At the N12-SX level, V7Co (space group Pm-3) shows a calculated energy band gap of 0.0 eV.
At the DFT-PBEsol level, CdSbP (space group No. 160) shows a mean density of states in a window of roughly ±0.2 eV centred on EF of 0.364 states/eV per atom and a Fermi-surface average of vF of 8.615 10⁵ m/s.
According to HSE06+D3(BJ), ErSeBr (space group No. 59) (remark: not the ground state; doubtful) has an electron effective mass of 5.95 mₑ.
At the DFT-r2SCAN level, CsCuO (space group No. 139) shows a G_VRH of 9.60 GPa, an E_Hill of 25.79 GPa, an elastic modulus C11 of 44.27 GPa, an elastic modulus C12 of 19.98 GPa and an elastic modulus C13 of 16.82 GPa.
At the BLYP level, PtCo2CuAl4 (space group No. 166) (using the NiCo2CuAl4 cell parameters) shows a mean density of states in a window of roughly ±0.2 eV centred on EF of 0.305 states/eV per atom.
According to DFT-r2SCAN, CdSc2HfO6 (space group No. 187) has a ΔHf of -3.0 eV/atom.
At the r2SCAN+rVV10+SOC level, ZrSnPt3Se10 (space group P3m1) shows a mean density of states in a window of roughly ±0.4 eV centred on EF of 0.140 states/eV per atom.
At the DFT-r2SCAN level, tin(II) telluride (space group No. 194) (using the PbTe cell parameters) shows an elastic modulus C33 of 64.84 GPa, an elastic modulus C44 of 28.31 GPa, a polycrystalline Poisson's ratio ν (Hill average) of 0.239, a speed of sound (longitudinal, polycrystalline) of 3.134 km s⁻¹, a polycrystalline transverse sound velocity of 1.835 km s⁻¹ and an elastic Debye temperature θD of 184.5 K. When unstrained SnTe (Fm-3m) is measured, the Poisson's ratio is 0.267 (isotropic average of measured elastic constants), the longitudinal speed of sound is 3005 m/s and the transverse speed of sound is 1750 m/s (ultrasonic pulse echo). When unstrained SnTe (phase not stated) is measured, the Debye temperature is 132 K (85 to 250 K, from 119Sn recoil-free fraction, Debye model, Mössbauer recoil-free fraction).